First-principles data

When Ag1 As1 Cl6 Fr2 [Fm-3m] (-2.4% biaxial strain in the (001) plane) is calculated with DFT (PBEsol) (remark: without LO-TO splitting), the maximum zone-center phonon frequency (no LO-TO splitting) is 276 1/cm.
When Al2 Se4 Sr1 [I422] is calculated with HSE06+BSE, the refractive index at 589 nm including excitonic effects is 2.561.
We ran DFT (PBEsol) on La1 Rb1 S1 Se1 [R3m] and found that its hole eff. mass (directional harmonic avg.) is 0.701 m₀, its G_VRH is 21.39 GPa, its polycrystalline Young's modulus (Hill) is 53.94 GPa, its C11 is 73.36 GPa and its C12 is 22.99 GPa.
We ran r²SCAN+D3(BJ) on Hf1 Te6 Ti2 [P-31m] and found that its volume per atom is 28.3 Å³ per atom.
We ran Hartree-Fock on c-trizirconium tetranitride [I-43d] (+2% biaxial strain in the (001) plane) and found that its ΔE vs. the undeformed cell is 2.449 meV/atom and its mean in-plane stress (negative in compression) is 0.994 GPa.
When H6 K2 Pd1 [Fm-3m] is calculated with MACE-MPA-0 (machine-learned potential), the formation energy per atom is -0.28 eV atom⁻¹.
When Al1 Co1 Pt1 Ti1 [F-43m] is calculated with r2SCAN meta-GGA (remark: not the ground state), the volume per atom is 14.0 Å³ per atom.
We ran r2SCAN meta-GGA on Ag1 Cs1 F6 Si1 [P312] (remark: without LO-TO splitting) and found that its maximum zone-center phonon frequency (no LO-TO splitting) is 707 1/cm.
When zircon-type lutetium vanadate [I41/amd] is calculated with r2SCAN meta-GGA, the volume per atom is 12.8 Å³ per atom. In the lab, it shows a volume of 12.80 Å³/atom (298 K, diffraction).
We ran DFT (PBEsol) on B1 Ni3 Zr1 [Pm-3m] and found that its formation energy per atom is -0.35 eV atom⁻¹.
We ran HSE06 hybrid DFT on LaLuO3 [P63/mmc] and found that its computed smallest valence-to-conduction band gap at the same k-point is 4.832 eV. When LaLuO3 (perovskite, Pnma) is measured, the optical gap is 5.6 eV.
When tetragonal calcium wolframate (+3% uniaxial strain along [001]) is calculated with DFT (PBEsol) (remark: without LO-TO splitting), the maximum zone-center phonon frequency (no LO-TO splitting) is 905 1/cm. Experiment gives unstrained CaWO4 (I41/a) a highest zone-centre phonon of 910 cm⁻¹ (spontaneous Raman).
We ran DFT-LDA on Be1 S3 Zn2 [Imm2] (at 3 GPa) (remark: without LO-TO splitting) and found that its maximum zone-center phonon frequency (no LO-TO splitting) is 586 1/cm.
When Br6 Rh1 Sc1 [C2] (on the lattice of RhAlBr6) is calculated with LC-ωPBE, the computed smallest valence-to-conduction band gap at the same k-point is 8.225 eV.
We ran HISS on La2 Mg1 N1 Zn1 [P4/mmm] (at 4.5 GPa) and found that its mean density of states in a window of roughly ±0.2 eV centred on EF is 0.519 states/eV per atom.
When In1 Nb6 Sn1 [Pm-3] (+2% uniaxial strain along [001]) is calculated with optB88-vdW, the mean density of states in a window of roughly ±0.2 eV centred on EF is 1.431 states/eV per atom.